{"formula": "delta′-NbN", "sg": "P6₃/mmc", "case": "(0001)-plane biaxial strain: +2%, cell clamped out of plane", "xc": "PBEsol", "remark": "without LO-TO splitting", "highest phonon wavenumber at q = 0 (without LO–TO splitting) [1/cm]": 628}
{"formula": "tetragonal GeSi₅", "sg": "I4̄m2", "xc": "PET-OMAD-S (machine-learned potential)", "remark": "without LO-TO splitting", "highest phonon wavenumber at q = 0 (without LO–TO splitting) [1/cm]": 492}
{"formula": "trigonal BeZnS₂", "sg": "P3m1", "xc": "PBE", "remark": "without LO-TO splitting", "highest phonon wavenumber at q = 0 (without LO–TO splitting) [1/cm]": 551}
{"formula": "w-BN", "sg": "P6₃mc", "case": "(101̄0)-plane biaxial strain: +2%, cell clamped out of plane", "observed": "unstrained BN (hexagonal, AA' stacking, P63/mmc): highest zone-centre phonon = 1367 cm⁻¹ (infrared spectroscopy)", "xc": "non-SCC DFTB (tight binding)", "remark": "without LO-TO splitting", "highest phonon wavenumber at q = 0 (without LO–TO splitting) [1/cm]": 921}
{"formula": "monoclinic NbAs₂", "sg": "C2/m", "observed": "highest zone-centre phonon = 300 cm⁻¹ (monoclinic, single crystal, 10 K, polarized Raman scattering)", "xc": "PET-OMAD-S (machine-learned potential)", "remark": "without LO-TO splitting", "highest phonon wavenumber at q = 0 (without LO–TO splitting) [1/cm]": 276}
{"formula": "trigonal MoNbSi", "sg": "P3m1", "xc": "PBEsol", "remark": "without LO-TO splitting", "highest phonon wavenumber at q = 0 (without LO–TO splitting) [1/cm]": 417}
{"formula": "L12 Ni₃Ge", "xc": "PBEsol", "remark": "without LO-TO splitting", "highest phonon wavenumber at q = 0 (without LO–TO splitting) [1/cm]": 297}
{"formula": "InBP2", "sg": "R-3m", "xc": "MACE-MPA-0 (machine-learned potential)", "remark": "without LO-TO splitting", "highest phonon wavenumber at q = 0 (without LO–TO splitting) [1/cm]": 307}